Compound & Symmetry & System & Method & Result & measured \\
\hline
AgAs & P-3m1 & - & r²SCAN & ρλ figure of merit for basal-plane transport 15.32 10⁻¹⁶ Ω m²; ρλ figure of merit for c-axis transport 13.77 10⁻¹⁶ Ω m² & - \\
trigonal barium silicide & P-3m1 & at 4 GPa & MS2 & average volume per atom 23.7 Å³ per atom & BaSi2 (P-3m1) at ambient pressure: volume 25.20 Å³/atom (diffraction) \\
Al2SSe2 & I41md & - & HSE06+D3(BJ) & calculated VBM–CBM gap 3.54 eV & - \\
CaSb2TiO6 & R3 & - & r²SCAN & maximum zone-centre vibrational frequency of the computational cell 722.8 1/cm & - \\
HgPdYGe2 & I-4m2 & - & PBEsol & near-Fermi-level density of states (DOS, window half-width ≈ 0.2 eV) 0.237 states/eV per atom; isotropic shear modulus μ (Hill approximation) 32.56 GPa; Hill Young's modulus EH 88.25 GPa; elastic stiffness c11 136.6 GPa; elastic stiffness c12 75.65 GPa; elastic stiffness c13 86.30 GPa & - \\
AgLaTe & P4/nmm & -1.5% strain applied along the [100] axis & r²SCAN & wavenumber of the lowest-lying optical phonon at the Brillouin zone centre (negative if imaginary) 35.01 1/cm & - \\
ditantalum silicide & P-3m1 & - & rVV10 & calculated VBM–CBM gap 0.00 eV & Ta2Si (I4/mcm): band gap 0 eV (metallic, no gap) \\
Ag3PS4 & I-42m & - & BEEF-vdW & conduction-band effective mass 0.21 m₀ & - \\
In7P5Sb2 & R3m & - & PET-OMat-S (machine-learned potential) & formation energy per atom -0.15 eV per atom & - \\
Ga4Mn & Im-3m & +2% (001) biaxial strain, out-of-plane dimension fixed & r²SCAN & average nearest-neighbour interatomic distance 2.445 Å; smallest first-neighbour distance of manganese 2.445 Å; longest Mn bond length in the first coordination shell 2.445 Å & - \\
Cu4YMg & F-43m & with the lattice vectors of MgYCo4 & HSE12s & calculated VBM–CBM gap 0.00 eV & - \\
IBr3 & P-1 & at 2 GPa & PET-OMAD-S+D3(BJ) (machine-learned potential) & average volume per atom 28.2 Å³ per atom & - \\